Calculated properties

[LDA (VWN)] GaInAt6 in C2: theoretical Eg^dir = 0.613 eV
[DFT (r2SCAN)] AlInN2 in P3m1, -0.5% biaxial strain in the (11-20) plane: theoretical Eg^dir = 1.403 eV [lab value: Al0.5In0.5N (alloy, wurtzite, P63mc): optical gap 2.56 eV (film, sputtered on sapphire, degenerate n-type 10^20-10^21 cm-3, Burstein-Moss shifted)]
[DFT (r2SCAN)] Mg3N2 in R-3c, +1% uniaxial strain along [0001]: theoretical Eg^dir = 1.830 eV [lab value: unstrained Mg3N2 (anti-bixbyite, Ia-3): band gap 2.8 eV]
[r2SCAN0] SnGeBi2Te5 in R3m, +1.6% uniaxial strain along [1-100]: theoretical Eg^dir = 0.910 eV
[BEEF-vdW] AlGaB3N5 in R3m, at 10 GPa: theoretical Eg^dir = 3.415 eV
[DFT (r2SCAN)] ScCuBaSe3 in P21/m: theoretical Eg^dir = 0.636 eV
[HISS] PtSnS2Se2 in C2: theoretical Eg^dir = 1.148 eV
[hybrid DFT (HSE06)] KFrI2 in R-3m: theoretical Eg^dir = 4.566 eV
[HISS] MoTiW2Te8 in P-6m2, +0.75% uniaxial strain along [11-20] (remark: doubtful): theoretical Eg^dir = 0.990 eV
[SCAN] PdKCsGe2 in P-6m2, +2% biaxial strain in the (10-10) plane: theoretical Eg^dir = 0.544 eV
[DFT-PBEsol] ScInN2 in Pmma: theoretical Eg^dir = 1.091 eV
[HSEsol] CdMgCs2As2 in P-4m2: theoretical Eg^dir = 1.212 eV
[r2SCAN+rVV10] SnMg3O4 in P-4m2: theoretical Eg^dir = 0.356 eV
[evGW0@r2SCAN] GeSi7 in Cm, -2.4% biaxial strain in the (001) plane, other dimensions held: theoretical Eg^dir = 1.496 eV
[DFT (r2SCAN)] TaNO in C2/m, -4.5% uniaxial strain along [001]: theoretical Eg^dir = 2.740 eV [lab value: unstrained TaNO (C2/m): smallest direct gap 2.59 eV (powder, optical)]
[MN15] SnPb2S3 in Immm: theoretical Eg^dir = 1.582 eV
[mBEEF] Rb2HfCl2I4 in C2/m, -1% uniaxial strain along [100]: theoretical Eg^dir = 2.849 eV
[HSE06@PBE] CdMgSSe in P3m1, at 6 GPa: theoretical Eg^dir = 2.986 eV
[HSE12] Ag2Al2SSe3 in C2, +1.2% uniaxial strain along [100]: theoretical Eg^dir = 2.827 eV
[PBE0] antifluorite K2O in Fm-3m: theoretical Eg^dir = 4.352 eV
[rVV10] ZrAg2Cl6 in R-3, +2% biaxial strain in the (0001) plane, other dimensions held: theoretical Eg^dir = 2.680 eV
[sX-LDA] ZrMgN2 in R-3m: theoretical Eg^dir = 2.901 eV
[DFT (LDA)] AlLaSe2 in Pmn21: theoretical Eg^dir = 1.355 eV
[SCAN] AlPdTiLi in F-43m: theoretical Eg^dir = 1.351 eV